{"formula": "AgFeS2", "sg": "I-42d", "xc": "r2SCANh", "r²SCANh bandgap Eg [eV]": 1.66, "offset of the lowest direct bandgap above the fundamental bandgap with the r2SCANh hybrid functional [eV]": 0.28, "lab value": "AgFeS2 (I-42d): band gap = 0.88 eV (nanostructure, optical measurements on nanowire ensembles)"}
{"formula": "Ag₂BrCl", "sg": "Amm2", "xc": "r²SCAN", "electron band mass [m_e]": 0.26}
{"formula": "Li₂AuIn", "sg": "F4̄3m", "xc": "r²SCAN", "average volume per atom [A^3/atom]": 17.0, "lab value": "volume = 16.90 Å³/atom (diffraction)"}
{"formula": "Cd₄AlPS₄", "sg": "I4̄", "xc": "r²SCAN", "ΔHf [eV per atom]": -0.78}
{"formula": "Zr₃CuAl₅", "sg": "P3̄m1", "xc": "r²SCAN", "net spin moment [Bohr magnetons per atom]": 0.00}
{"formula": "BaSc2Si3O10", "sg": "P21/m", "xc": "r²SCAN", "static k value": 10.2}
{"formula": "ZnAsS₃", "sg": "C2/m", "xc": "vdW-DF3-opt2", "computed energy band gap [eV]": 1.31}
{"formula": "RbBiMo2O8", "sg": "Pccm", "xc": "r²SCAN", "ΔHf [eV per atom]": -2.05}
{"formula": "Na₃ZrSbO₆", "sg": "R3̄c", "xc": "r²SCAN", "ΔHf [eV per atom]": -2.15}
{"formula": "Ru₂TiSb", "sg": "I4/mmm", "xc": "r²SCAN", "ΔHf [eV per atom]": -0.47}
{"formula": "NaLi₃Ge₂", "sg": "Pnma", "xc": "r²SCAN", "ΔHf [eV per atom]": -0.35}
{"formula": "Br₂O", "sg": "I4₁/amd", "xc": "r2SCAN+rVV10", "main component Vzz of the bromine EFG tensor [10²¹ V/m²]": 131.22, "EFG asymmetry parameter η at Br": 0.06, "ν_NQR(⁷⁹Br) [MHz]": 490.0, "⁷⁹Br quadrupolar coupling constant CQ [MHz]": 979.4}
{"formula": "Th₃Si₃BH₂", "sg": "P6̄2m", "xc": "r²SCAN", "average volume per atom [A^3/atom]": 18.8}
{"formula": "Cs₂KBiBr₆", "sg": "P2₁/c", "xc": "r2SCAN+rVV10", "density ρ [g/cc]": 4.17, "E_compound − E_competing phases [meV per atom]": 16, "atomization energy per atom [eV per atom]": 2.98}
{"formula": "La3CuGeO7", "sg": "P63", "xc": "r2SCAN, of the electrons alone, at long wavelengths", "optical refractive index": 2.132, "double refraction": 0.041}
{"formula": "LuAgTe₂", "sg": "I4₁/amd", "xc": "r2SCAN+rVV10", "average volume per atom [A^3/atom]": 27.9}
{"formula": "Mn₂ZnAs₂", "sg": "P2/m", "xc": "r²SCAN", "ΔHf [eV per atom]": -0.31}
{"formula": "Mo₂Se₃S", "sg": "P3m1", "xc": "r2SCAN, of the electrons alone, at long wavelengths", "double refraction": 1.410, "optical refractive index": 3.560}
{"formula": "PtGaO₂", "sg": "R3̄m", "xc": "r2SCAN+rVV10", "density ρ [g/cc]": 11.11, "E_compound − E_competing phases [meV per atom]": 30, "atomization energy per atom [eV per atom]": 5.16, "Fermi-level density of states [per eV per atom]": 0.12}
{"formula": "VO", "sg": "Pmmn", "xc": "a learned potential, at 300 K with vibrations, on a structure that the potential relaxed and DFT didn't", "finite-temperature volume V at 300 K (MLIP, vibrations included) [A^3/atom]": 10.03, "lab value": "VO (Fm-3m): volume = 8.57 Å³/atom (diffraction)"}
{"formula": "MgZr₂I₄Cl₂", "sg": "P3̄m1", "xc": "r2SCAN+rVV10", "density ρ [g/cc]": 5.16, "E_compound − E_competing phases [meV per atom]": 24, "atomization energy per atom [eV per atom]": 3.89}
{"formula": "Ag₂PtBr₆", "sg": "P312", "xc": "r2SCAN+rVV10", "computed direct band gap [eV]": 0.61}
{"formula": "PaON", "sg": "F4̄3m", "xc": "r²SCAN", "computed direct band gap [eV]": 2.60}
{"formula": "BiCuO2", "sg": "P2/c", "xc": "PBEsol", "net spin moment [Bohr magnetons per atom]": 0.00}
{"formula": "Li₂CaSiO₄", "sg": "Pmn2₁", "xc": "DD-r2SCANH", "excess of the smallest direct bandgap over the fundamental bandgap at the DD-r2SCANH level [eV]": 0.26}
{"formula": "CaTe₂Br", "sg": "C2", "xc": "r2SCAN+rVV10", "net spin moment [Bohr magnetons per atom]": 0.00}
{"formula": "CsBeInF4", "sg": "Pnma", "xc": "r2SCAN+rVV10", "average volume per atom [A^3/atom]": 17.3}
{"formula": "MgCdS₂", "sg": "P3m1", "xc": "a calculation of effective masses (r2SCAN on HSE06's structure, without spin-orbit coupling)", "average hole effective mass [m_e]": 1.26, "DOS effective mass of electrons mde [m_e]": 0.23, "minimum directional electron effective mass [m_e]": 0.23, "heaviest principal electron mass [m_e]": 0.24, "energy separation to the next conduction band at the CBM [eV]": 1.87, "hole density-of-states effective mass [m_e]": 2.36}
{"formula": "La₇Al", "sg": "P6̄m2", "xc": "r²SCAN", "computed energy band gap [eV]": 0.00}
{"formula": "Mg2PtTe2I4", "sg": "P-3m1", "xc": "vdW-DF3-opt2", "average volume per atom [A^3/atom]": 31.5}
{"formula": "ThPtSn", "sg": "F4̄3m", "xc": "DD-r2SCANH with spin-orbit coupling", "excess of the smallest direct bandgap over the fundamental bandgap at the DD-r2SCANH level [eV]": 0.09}
{"formula": "Ge3TeI2Br2", "sg": "C2", "xc": "r2SCAN+rVV10", "remark": "without LO-TO splitting", "highest phonon wavenumber at q = 0 (without LO–TO splitting) [cm⁻¹]": 201}